Calculated properties

We ran PBE on hexagonal Mn3IrAl3Sn (P-6m2, #187) (-1.6% biaxial strain in the (0001) plane) (remark: doubtful) and found that its electronic density of states near the Fermi level (within about 0.2 eV) is 0.667 states/eV per atom and its spin polarisation of the electronic states near the Fermi level is -14.41 %.
We ran WC on tetragonal CoCu2In (P4mm, #99) and found that its total magnetic moment per atom is 0.14 μB per atom.
We ran SevenNet-l3i5+D3(BJ) (machine-learned potential) on trigonal tellurium (+3% uniaxial strain along [1-100]) and found that its cell volume per atom is 32.3 Å³/atom. In the lab, unstrained Te (P3121) shows a volume of 33.94 Å³/atom (diffraction).
When cubic In3BP4 (P-43m, #215) is calculated with PBEsol, the lowest zone-center optical phonon frequency (negative if imaginary) is 69.76 cm^-1 and the signed birefringence (nε − nω) is 0.000.
When trigonal K2PbHfO4 (P-3m1, #164) is calculated with r2SCAN, the cell volume per atom is 18.7 Å³/atom.
When trigonal WMoSe2Te2 (P3m1, #156) (+2.25% biaxial strain in the (0001) plane, other dimensions held) is calculated with PBE+D3(BJ), the lowest zone-center optical phonon frequency (negative if imaginary) is 26.18 cm^-1.
We ran r2SCAN on rhombohedral YBiAl2O6 (R32, #155) and found that its mh* (harmonic average over directions) is 1.249 mₑ.
We ran r2SCAN on NbSiC2 (P63mc) and found that its elastic tensor component C33 is 336.4 GPa and its elastic tensor component C44 is 73.09 GPa.
We ran PBE+SOC on NaCl-type sodium bromide (+1.5% biaxial strain in the (111) plane) and found that its theoretical VBM–CBM gap is 3.95 eV. In experiments on unstrained NaBr (NaCl structure, Fm-3m), the band gap is 7.5 eV (approximate value).
When orthorhombic Pb3Si5 (Amm2, #38) is calculated with PBEsol, the electronic density of states near the Fermi level (within about 0.2 eV) is 0.270 states/eV per atom.
We ran PET-MAD-S 1.6+D3(BJ) (machine-learned potential) on Ga4TeSe2S (R3m) (remark: without LO-TO splitting) and found that its highest Γ-point phonon frequency is 320 cm^-1.
When trigonal TiMo4Cr3N8 (P3m1, #156) is calculated with PBEsol, the electronic density of states near the Fermi level (within about 0.4 eV) is 0.542 states/eV per atom.
We ran LDA (VWN) on vacancy-ordered double perovskite cesium hexaiodostannate(IV) (remark: doubtful: the gap is so narrow that the bands may be crossed or inverted) and found that its theoretical VBM–CBM gap is 0.04 eV.
When cinnabar-type mercuric selenide (+1.5% biaxial strain in the (10-10) plane) is calculated with r2SCAN+D3(BJ), the strain energy per atom is 1.442 meV per atom and the mean in-plane stress (negative in compression) is 0.589 GPa.
We ran rev-vdW-DF2 on Tl2SnTe3 (C2/m) (+2.4% biaxial strain in the (001) plane) and found that its cell volume per atom is 36.6 Å³/atom.
When hexagonal Ti2SbP2 (P63/mmc, #194) is calculated with rev-vdW-DF2, the cell volume per atom is 19.6 Å³/atom.
We ran MACE-MPA-0 (machine-learned potential) on tetragonal Cs3BrI2 (P4/mmm, #123) (remark: without LO-TO splitting) and found that its highest Γ-point phonon frequency is 116 cm^-1.
We ran r2SCAN+rVV10 on orthorhombic Mo3ReS8 (Pmm2, #25) and found that its mass per unit volume is 5.619 g/cm³, its mean nearest-neighbor separation is 2.391 Å, its lattice parameter a is 3.165 Å, its cell length b is 12.39 Å, its unit cell dimension c is 5.506 Å and its average of the 3 shortest interatomic distances from the S site is 2.402 Å.
We ran PBEsol on monoclinic WRuN2 (Cc, #9) and found that its mass per unit volume is 12.54 g/cm³, its mean nearest-neighbor separation is 2.030 Å, its lattice parameter a is 6.121 Å, its cell length b is 9.783 Å, its unit cell dimension c is 5.653 Å and its lattice parameter β (conventional cell) is 101.6 degrees.
When tetragonal Mn5CdSe (P4/mmm, #123) (+1.6% biaxial strain in the (001) plane) is calculated with PBEsol, the lattice parameter a is 3.881 Å, the unit cell dimension c is 6.706 Å, the mass per unit volume is 7.660 g/cm³, the mean nearest-neighbor separation is 2.512 Å, the minimum first-shell distance around Cd is 2.703 Å and the maximum first-shell Cd–neighbour separation r_max is 2.745 Å.
We ran PBE+rVV10L on trigonal InBPAs (P3m1, #156) and found that its theoretical VBM–CBM gap is 0.00 eV.
We ran PBE+D3(BJ) on zinc-blende GaP (F-43m) and found that its Poisson's ratio (Voigt–Reuss–Hill average) is 0.256, its empirically predicted hardness HV is 7.592 GPa, its polycrystalline longitudinal sound velocity is 6.151 km s⁻¹, its transverse elastic wave velocity in the polycrystal is 3.525 km s⁻¹ and its θD from the mean sound velocity is 424.9 K. As measured, it has a Poisson's ratio of 0.31 (single crystal), a Vickers hardness of 940 kgf/mm² (sphalerite, 50 g load, square pyramid), a longitudinal speed of sound of 6.33 km/s, a transverse speed of sound of 3.75 km/s and a Debye temperature of 460 K (zincblende, 300 K).
We ran PET-OMat-S (machine-learned potential) on monoclinic caesium germanium iodide (P21/m, #11) and found that its cell volume per atom is 49.1 Å³/atom. Experimentally, CsGeI3 (R3m) has a volume of 42.79 Å³/atom (293 K, diffraction).
We ran r2SCAN+D3(BJ) on TiTaNb2N4 (P3m1) (+1.5% biaxial strain in the (0001) plane) and found that its cell volume per atom is 10.5 Å³/atom.
When vacancy-ordered double perovskite caesium hexachloroplumbate(IV) (Fm-3m, #225) is calculated with HSE06@PBE, the theoretical Eg^dir is 2.552 eV.
When cubic Pt7Au (Fm-3m, #225) is calculated with PET-OMAD-S (machine-learned potential), the lowest zone-center optical phonon frequency (negative if imaginary) is 87.05 cm^-1.
We ran rev-vdW-DF2 on a free-standing 2D crystal of GeSb2S4 (+1% biaxial strain in its plane) and found that its mean nearest-neighbor separation is 2.664 Å, its thickness t measured between outermost atomic centres is 9.938 Å, its minimum first-shell distance around Ge is 2.521 Å and its maximum first-shell Ge–neighbour separation r_max is 2.521 Å.
When zinc-blende ZnS (F-43m) (+0.75% uniaxial strain along [111]) is calculated with PBEsol, the strain energy per atom is 0.345 meV per atom and the uniaxial stress σ (positive in tension) is 0.907 GPa.
We ran PBE on monoclinic RuCo2NiSi8 (P2/m, #10) (+1% biaxial strain in the (001) plane) (remark: doubtful: the average over energy may be far from the value at the Fermi level itself, and can even change the other way) and found that its electronic density of states near the Fermi level (within about 0.4 eV) is 0.346 states/eV per atom.
When In6As5N (P31m) (-2.4% biaxial strain in the (0001) plane) is calculated with PBEsol, the strain energy per atom is 12.69 meV per atom and the mean in-plane stress (negative in compression) is -3.343 GPa.
We ran PBE+U on orthorhombic GdY2Ge4 (Cmcm, #63) and found that its cell volume per atom is 22.6 Å³/atom.
We ran LAK on tetragonal LaYAl2O6 (P4/mmm, #123) (remark: doubtful: it includes the strain energy of another functional's geometry) and found that its formation energy is -3.60 eV/atom.